r²SCAN+rVV10, corrected for spin-orbit coupling gives LaVI5O16 (P21/c) a theoretical band gap Eg of 1.43 eV.

r²SCAN0 predicts that RbAuI3 (C2/m, No. 12) (based on the r²SCAN-rVV10 crystal structure) has a theoretical band gap Eg of 1.45 eV. As measured, it has a band gap of 1.11 eV (distorted double perovskite, monoclinic, powder absorption spectroscopy).

LAK gives rock-salt PbSe (based on the r²SCAN-rVV10 crystal structure) a theoretical band gap Eg of 0.95 eV. When PbSe (Fm-3m) is measured, the band gap is 0.28 eV (direct).

r²SCANh gives filled skutterudite CeRu4P12 (at the r2SCAN geometry) a theoretical band gap Eg of 0.53 eV. In the lab, it shows a band gap of 0.08 eV (filled skutterudite, NMR).

r²SCANh gives YAB (YAl3(BO3)4) (R32) a theoretical band gap Eg of 7.10 eV. In the lab, it shows an optical gap of 7.29 eV (vacuum-ultraviolet transmission cutoff).

r²SCAN0 gives wolframite-type MgMoO4 a theoretical band gap Eg of 5.16 eV. In the lab, MgMoO4 (C2/m) shows an optical gap of 4.97 eV (the energy at which the edge's Urbach tails converge, from 100 to 500 K, by optical absorption, on a single crystal).

HISS predicts that B1 LaSb (based on the r²SCAN-rVV10 crystal structure) has a theoretical band gap Eg of 0.00 eV. In experiments on it, the band gap is 0 eV (NaCl type, a metal, no gap).

HSEsol predicts that Nd2Zr2O7 (Fd-3m) (remark: 4f levels left out) has a theoretical band gap Eg of 5.09 eV.

DD-r²SCANH with spin-orbit coupling gives orthorhombic SrPbO3 (at the r2SCAN geometry) a theoretical band gap Eg of 1.78 eV. When it is measured, the band gap is 1.76 eV (optical).

PBE0 predicts that TbScO3 (Pnma) (remark: 4f levels left out) has a theoretical band gap Eg of 7.13 eV. Measurements on TbScO3 (Pnma) find an optical gap of 5.61 eV (extrapolated as a direct edge, at an unstated temperature, by spectroscopic ellipsometry, on a film).

HSE06+D3 predicts that KBiSe2 (R-3m) has a theoretical band gap Eg of 1.81 eV. In experiments on it, the band gap is 1.09 eV (powder, diffuse reflectance).

B3LYP predicts that CoP2 (P21/c) has a theoretical band gap Eg of 1.05 eV. Experiment gives it a band gap of 0.34 eV (powder, temperature dependence of resistivity).

LC-ωPBE gives BaAg2SnS4 (I222, No. 23) (at the r2SCAN geometry) a theoretical band gap Eg of 6.10 eV. Measurements on it find a band gap of 1.88 eV (orthorhombic, single crystal).

HSEsol gives TeCl4 (C2/c, No. 15) a theoretical band gap Eg of 4.03 eV.

r²SCAN0 predicts that anti-ReO3 Cu3N has a theoretical band gap Eg of 1.66 eV. Experimentally, it has an optical gap of 1.92 eV (anti-ReO3, UV-vis absorption).

HSEsol predicts that Tl2BiP2S7 (C2/c, No. 15) has a theoretical band gap Eg of 2.79 eV.